beta-MoSi2: calculated and measured properties

Lattice constant c. Calculations give 6.579 Å with DFT-r2SCAN, 6.614 Å with DFT-PBE and 6.573 Å with DFT-PBEsol. In the lab it is 6.55 Å (β, CrSi2 type).

Density. Calculations give 6.345 g/cm³ with DFT-PBEsol, 6.205 g/cm³ with DFT-PBE and 6.322 g/cm³ with DFT-r2SCAN. Measurements give 6.32 g/cm³ (β, CrSi2 type).

Lattice constant a. Calculations give 4.587 Å with DFT-r2SCAN, 4.618 Å with DFT-PBE and 4.58 Å with DFT-PBEsol. In the lab it is 4.605 Å (CrSi2 type, low-temperature phase), 4.64 Å and 4.596 Å (β, CrSi2 type).